First-principles data

PBE predicts that U2FeSb4 [P-4m2] has a calculated density of 9.97 g/cm3, an energy relative to competing phases of 1 meV/atom, an E_coh per atom of 4.30 eV atom⁻¹ and a density of states at the Fermi level of 1.35 per eV per atom.
PBE gives barium monoferrite [C2] an E_form of -1.85 eV atom⁻¹.
PBE predicts that UTa5Si3 [Fmmm] has a V/N of 16.9 Å3/atom.
PBE predicts that Pd2TlBi [P4/nmm] has a net spin moment of 0.00 Bohr magnetons per atom.
r2SCAN predicts that NaCuMn3Se4 [Cm] has a V/N of 24.0 Å3/atom.
HSE06 gives K2Pt [P63/mmc] a calculated minimum direct band gap of 2.01 eV.
PBE gives L12 scandium trialuminide an E_form of -0.45 eV atom⁻¹. In experiments on it, the formation enthalpy is -174 kJ/mol (L12 ordered cubic, 300 K).
r2SCAN gives boron fluoride oxide [P63] a calculated density of 2.47 g/cm3, an energy relative to competing phases of 67 meV/atom and an E_coh per atom of 6.00 eV atom⁻¹.